{"compound": "LaSr₂", "space_group": "P4/nmm, No. 129", "system": "spin-orbit: if heavy", "method": "r²SCAN", "logarithmic average phonon frequency ω_log in r2SCAN, including any spin-orbit correction [meV]": 5.9, "clean-limit London penetration depth (r2SCAN, with any spin-orbit correction) [nm]": 107, "clean-limit coherence length (r2SCAN, with any SOC correction) [nm]": 515, "λ_ep⟨(ħω)²⟩ in r²SCAN, including any correction for spin–orbit coupling [meV²]": 26}
{"compound": "CuBiTe₂", "space_group": "P3m1, No. 156", "system": "temperature: 300, bands: hse06, carriers: holes, doping: 19", "method": "AMSET without the carriers' screening of phonons (r2SCAN's bands fitted to HSE06's, with spin-orbit coupling)", "hole mobility at 300 K (AMSET) [cm²/Vs]": 152, "hole drift mobility along the second-best axis at T = 300 K from AMSET [cm²/Vs]": 197, "Fröhlich scattering fraction for holes in the impurity-free crystal at 300 K [%]": 94, "inverse hole lifetime due to polar phonons in the impurity-free crystal at 300 K [per ps]": 50.7, "μ_h (p = 10¹⁹ cm⁻³, 300 K, AMSET) [cm²/Vs]": 141, "electrical conductivity σ computed with AMSET for 10¹⁹ cm⁻³ hole doping at 300 K [S/cm]": 235}
{"compound": "AuGdO₃", "space_group": "Pnma, No. 62", "system": "(010) slab", "method": "r²SCAN", "ionization potential [eV]": 5.60}
{"compound": "NbMg₂LaN₄", "space_group": "Pmn2₁, No. 31", "method": "r²SCAN", "K_0 [GPa]": 114}
{"compound": "LiSiSe", "space_group": "P3̄m1, No. 164", "method": "r²SCAN", "calculated E_P at the smallest direct gap [eV]": 1.57}
{"compound": "ordered inverse spinel magnesium orthostannate", "space_group": "P4₁22, No. 91", "system": "carriers: electrons", "method": "HSE", "smallest principal electron effective mass (HSE06) [mₑ]": 0.35, "maximum eigenvalue of the electron effective mass tensor at the HSE06 level [mₑ]": 0.36, "n-type DOS effective mass m_d* at the HSE06 level [mₑ]": 0.35, "assured electron DOS mass m_de calculated with the HSE06 hybrid functional [mₑ]": 0.35, "HSE06 Fermi surface complexity factor for electrons": 1, "assured electron complexity factor (HSE06)": 1}
{"compound": "Be₂NbC₂", "space_group": "P6₃/mmc, No. 194", "method": "PBEsol with the coupling to phonons", "Sommerfeld constant γ [mJ/(mol K²)]": 8.17}
{"compound": "Sr6Mn5O16", "space_group": "Cmce", "system": "temperature: 300", "method": "r2SCAN+U", "four-phonon scattering fraction for heat-carrying modes at 300 K from the Boltzmann transport equation with r2SCAN+U [%]": 11.8, "mean free path at which the normalized cumulative κ_ph reaches 0.5 at 300 K in r²SCAN+U BTE calculations [nm]": 4.9}
{"compound": "Rb2PbO3", "space_group": "Cmc21", "system": "carriers: electrons", "method": "a model fitted to full electron-phonon transport (PBEsol, on bands fitted to HSE06's)", "optimal orientation-averaged n-type S²σ from a model fitted to full e-ph matrix elements [μW/(cm K²)]": 1.7}
{"compound": "half-Heusler TaFeSb", "space_group": "F-43m", "system": "temperature: 300", "method": "Boltzmann equation in r2SCAN", "average lattice thermal conductivity at 300 K from the Boltzmann transport equation with r2SCAN [W/(m·K)]": 31.02, "minimum over directions of the lattice thermal conductivity κ_l at 300 K from r2SCAN Boltzmann transport [W/(m·K)]": 31.02, "anisotropy factor κ_lat(max)/κ_lat(min) at T = 300 K from the BTE with the r2SCAN meta-GGA": 1.00, "average phonon linewidth-to-frequency ratio at 300 K from the Boltzmann transport equation with r2SCAN [%]": 0.40, "coherence fraction κ_C/(κ_P + κ_C) at 300 K from r2SCAN BTE calculations [%]": 0.00, "lab value": "thermal conductivity = 8.8 W/(m K) (polycrystal, 295 K, laser flash)"}
{"compound": "CdB₄N₄", "space_group": "P6̄m2, No. 187", "method": "r2SCAN+rVV10", "ΔR between polarizations at 1550 nm [points]": 81}
{"compound": "AlMn₂Na₅F₁₂", "space_group": "P1̄, No. 2", "system": "(112) slab", "method": "r2SCAN+U", "E_surf [J/m2]": 0.49}
{"compound": "BiBa₂H₂", "space_group": "I4/mmm, No. 139", "method": "GGA-PBEsol", "crystal density [g cm⁻³]": 6.01, "E_compound − E_competing phases [meV per atom]": 28, "N(E_F) [per eV per atom]": 0.20}
{"compound": "MgPb₄Se₅", "space_group": "C2/m, No. 12", "system": "temperature: 600, bands: hse06, carriers: holes, doping: 19", "method": "strained cells' stresses (r2SCAN+rVV10)", "P-wave modulus M as provided to AMSET [GPa]": 92}
{"compound": "Ti₆ZrN₇", "space_group": "R3̄, No. 148", "method": "r²SCAN", "K_0 [GPa]": 282}
{"compound": "NaBa2SrTi2Ta2O12", "space_group": "P-4m2", "method": "G0W0 from r2SCAN", "G0W0/r2SCAN relative band narrowing at E_F [%]": 9, "width of the occupied bands in r²SCAN-based single-shot GW [eV]": 0.32, "quasiparticle residue Z_F at the Fermi surface in G₀W₀ starting from r2SCAN": 0.55}
{"compound": "TlTi₂C", "space_group": "R3̄m, No. 166", "method": "r²SCAN", "K_0 [GPa]": 134}
{"compound": "CuLiAsP₃", "space_group": "Pc, No. 7", "method": "r2SCAN+rVV10", "elastic shear modulus [GPa]": 34, "tensile modulus [GPa]": 86}
{"compound": "Nb₁₂Ge₃Sb", "space_group": "Fm3̄, No. 202", "method": "r²SCAN", "K_0 [GPa]": 182}
{"compound": "InAu₃O₆", "space_group": "R3̄, No. 148", "method": "Boltzmann equation in r2SCAN", "coherence fraction κ_C/(κ_P + κ_C) at 300 K from r2SCAN BTE calculations [%]": 1.26, "anisotropy factor κ_lat(max)/κ_lat(min) at T = 300 K from the BTE with the r2SCAN meta-GGA": 2.88, "minimum over directions of the lattice thermal conductivity κ_l at 300 K from r2SCAN Boltzmann transport [W/(m·K)]": 9.92, "average phonon linewidth-to-frequency ratio at 300 K from the Boltzmann transport equation with r2SCAN [%]": 0.90, "average lattice thermal conductivity at 300 K from the Boltzmann transport equation with r2SCAN [W/(m·K)]": 16.14}
{"compound": "molybdenum diselenide", "space_group": "P31m, No. 157", "method": "HSE", "calculated lowest direct bandgap [eV]": 0.90, "calculated band gap with SOC [eV]": 0.47, "lab value": "MoSe2 (2H, P63/mmc): smallest direct gap = 1.6 eV, band gap = 1.1 eV (indirect, bulk)"}
{"compound": "GaInCdGeN₄", "space_group": "Pc, No. 7", "system": "temperature: 300", "method": "Boltzmann equation in PET-MAD, on a structure that the potential relaxed and DFT didn't", "κ_C/(κ_P + κ_C) at 300 K (phonon BTE, ML potential) [%]": 0.30, "τ_4ph⁻¹/τ_tot⁻¹ for heat-carrying phonons at T = 300 K (machine-learned potential, Boltzmann equation) [%]": 4.1, "Λ_50 at 300 K (phonon BTE, MLIP) [nm]": 348.7, "κ_L along a at 300 K (MLIP, BTE) [W/(m·K)]": 32.94, "lattice thermal conductivity κ_b at 300 K from BTE calculations with an ML potential [W/(m·K)]": 31.24, "MLIP-based BTE lattice thermal conductivity along c at 300 K [W/(m·K)]": 32.56}
{"compound": "PdNi₂AgO₄", "space_group": "C2/m, No. 12", "system": "double counting: fixed, bands: r2scan, kelvin: 600", "method": "r2SCAN+DMFT at 600 K with a fixed double counting", "relative change in ρ at one-tenth of the assumed scattering rate [%]": 26, "κ_e(600 K) from paramagnetic DMFT [W/(m·K)]": 10.4}
{"compound": "AuPt₂SrB", "space_group": "P4mm, No. 99", "method": "r²SCAN", "K_0 [GPa]": 140}